Simulation summary

CuTe (P63/mmc); rev-vdW-DF2; average DOS within approximately ±0.2 eV of the Fermi level 0.489 states/eV per atom; avg. Fermi velocity vF 7.560 10⁵ m/s; VRH shear modulus G 18.91 GPa; VRH Young's modulus 52.55 GPa; polycrystalline Poisson's ratio ν (Hill average) 0.389; longitudinal wave speed cL in a polycrystal 3.677 km s⁻¹
MoReS4 (P-6m2); optB88-vdW; average DOS within approximately ±0.2 eV of the Fermi level 0.569 states/eV per atom
TiSnSSe3, 2D slab; r2SCAN; average DOS within approximately ±0.2 eV of the Fermi level 0.174 states/eV per atom
GaVS4 (Cmmm), at 12 GPa; PBEsol; average DOS within approximately ±0.2 eV of the Fermi level 0.390 states/eV per atom
LiCo2GaO4 (C2/m); WC (remark: doubtful); average DOS within approximately ±0.2 eV of the Fermi level 0.083 states/eV per atom
Sb3Se2 (#113); PBEsol; average DOS within approximately ±0.2 eV of the Fermi level 0.368 states/eV per atom
MnFe2Ni3 (#123), -1% (001) biaxial strain; PBE; average DOS within approximately ±0.2 eV of the Fermi level 1.021 states/eV per atom; spin polarisation in the vicinity of the Fermi level 18.12 %; highest spin moment of any atom 2.620 Bohr magnetons; E_strained − E_unstrained 1.671 meV/atom; avg. in-plane stress (+ = tension) -2.410 GPa
WHfS3Te (#156), at p = 0.5 GPa; LDA; average DOS within approximately ±0.2 eV of the Fermi level 0.433 states/eV per atom
Si3CGe2 (#156), +3% (0001) biaxial strain; optB88-vdW; average DOS within approximately ±0.2 eV of the Fermi level 0.082 states/eV per atom
Cu6InBi (#25), +3.6% (001) biaxial strain; SCAN; average DOS within approximately ±0.2 eV of the Fermi level 0.285 states/eV per atom
Ni2GeSi (Pmc21), +1.2% biaxial strain in the (001) plane; PBEsol; average DOS within approximately ±0.2 eV of the Fermi level 0.293 states/eV per atom; avg. in-plane stress (+ = tension) 3.005 GPa
MoNb4N5 (#71), cell parameters taken from ZrNb4N5; PBE+SOC; average DOS within approximately ±0.2 eV of the Fermi level 0.493 states/eV per atom
GeNi3Si4 (#146); r2SCAN; average DOS within approximately ±0.2 eV of the Fermi level 0.383 states/eV per atom
PbC3 (#115), cell parameters taken from GeC3; rev-vdW-DF2; average DOS within approximately ±0.2 eV of the Fermi level 0.025 states/eV per atom; VRH shear modulus G 137.1 GPa; VRH Young's modulus 372.2 GPa; elastic tensor component C11 633.7 GPa; elastic tensor component C12 250.5 GPa; elastic tensor component C13 375.4 GPa
fcc nickel; PBE; average DOS within approximately ±0.2 eV of the Fermi level 1.708 states/eV per atom; avg. Fermi velocity vF 2.749 10⁵ m/s; spin polarisation in the vicinity of the Fermi level -79.62 %; highest spin moment of any atom 0.606 Bohr magnetons; direction-averaged Drude plasma frequency 6.955 eV; directionally averaged resistivity–mean free path product 4.161 10⁻¹⁶ Ω m²; vs expt.: ordered moment = 0.6 μB (for Ni, reduced to saturation at 0 K), plasma energy = 4.9 eV; Ni (Fm-3m): product of resistivity and mean free path = 18.3 10⁻¹⁶ Ω m² (film, 295 K, by Fuchs' model, Fuchs-Sondheimer fit of resistivity against thickness)
gupeiite (triiron silicide); r2SCAN; average DOS within approximately ±0.2 eV of the Fermi level 0.719 states/eV per atom; avg. Fermi velocity vF 4.092 10⁵ m/s; spin polarisation in the vicinity of the Fermi level -43.14 %; highest spin moment of any atom 2.610 Bohr magnetons; vs expt.: ordered moment = 1.2 μB (for Fe)
SrZrGaSb (#38), [100] axis strained uniaxially by +2%; PBE; average DOS within approximately ±0.2 eV of the Fermi level 0.608 states/eV per atom; avg. Fermi velocity vF 3.585 10⁵ m/s
ReCoCuPb (F-43m); WC; average DOS within approximately ±0.2 eV of the Fermi level 0.884 states/eV per atom; avg. Fermi velocity vF 2.443 10⁵ m/s; spin polarisation in the vicinity of the Fermi level -0.94 %; highest spin moment of any atom 1.203 Bohr magnetons
ordered NiS0.5Te0.5 (#160), -1.2% (0001) biaxial strain; PBE+D3(BJ); average DOS within approximately ±0.2 eV of the Fermi level 0.574 states/eV per atom; avg. Fermi velocity vF 5.281 10⁵ m/s; E_strained − E_unstrained 2.656 meV/atom; avg. in-plane stress (+ = tension) -1.950 GPa
rock-salt zirconium nitride; LDA; average DOS within approximately ±0.2 eV of the Fermi level 0.323 states/eV per atom; avg. Fermi velocity vF 10.43 10⁵ m/s; VRH shear modulus G 165.9 GPa; VRH Young's modulus 416.6 GPa; elastic tensor component C11 622.9 GPa; elastic tensor component C12 114.3 GPa; vs expt.: shear modulus = 153 GPa (rock salt, average shear modulus), Young's modulus = 510 GPa (fcc), C11 = 471 GPa (rock salt), C12 = 88 GPa (rock salt)
ThAu (Cmcm); r2SCAN; average DOS within approximately ±0.2 eV of the Fermi level 1.028 states/eV per atom; avg. Fermi velocity vF 3.338 10⁵ m/s
ordered Hf0.75Zr0.25 (#25), at p = 2 GPa; PBEsol; average DOS within approximately ±0.2 eV of the Fermi level 0.817 states/eV per atom; avg. Fermi velocity vF 3.275 10⁵ m/s
hcp zinc (#194), [0001] axis strained uniaxially by +2%; PBE; average DOS within approximately ±0.2 eV of the Fermi level 0.189 states/eV per atom
PbZrSe3 (#194), cell parameters taken from BaZrSe3; PBE (remark: doubtful); average DOS within approximately ±0.2 eV of the Fermi level 0.159 states/eV per atom
TiSnTaS6, 2D slab; WC; average DOS within approximately ±0.2 eV of the Fermi level 0.200 states/eV per atom
Sn2Pd (I4/mmm); optB88-vdW; average DOS within approximately ±0.2 eV of the Fermi level 0.542 states/eV per atom; avg. Fermi velocity vF 7.850 10⁵ m/s
PtSnWS6 (P3m1); r2SCAN+rVV10; average DOS within approximately ±0.2 eV of the Fermi level 0.158 states/eV per atom
MgCuPCl (P4/mmm); PBE+D3; average DOS within approximately ±0.2 eV of the Fermi level 0.651 states/eV per atom; avg. Fermi velocity vF 3.923 10⁵ m/s
ordered Si0.5Ge0.125Sn0.375 (#8), +2.4% biaxial strain parallel to (001), zero out-of-plane strain; r2SCAN; average DOS within approximately ±0.2 eV of the Fermi level 0.017 states/eV per atom; E_strained − E_unstrained 13.55 meV/atom; avg. in-plane stress (+ = tension) 3.338 GPa
TiWSi4 (#38); PBEsol; average DOS within approximately ±0.2 eV of the Fermi level 0.529 states/eV per atom
CrCuSeTe (P3m1); r2SCAN; average DOS within approximately ±0.2 eV of the Fermi level 0.204 states/eV per atom; avg. Fermi velocity vF 3.527 10⁵ m/s; spin polarisation in the vicinity of the Fermi level 70.35 %; highest spin moment of any atom 3.297 Bohr magnetons
HgSiBi2 (#156), at p = 4.5 GPa; PBEsol; average DOS within approximately ±0.2 eV of the Fermi level 0.497 states/eV per atom; avg. Fermi velocity vF 5.102 10⁵ m/s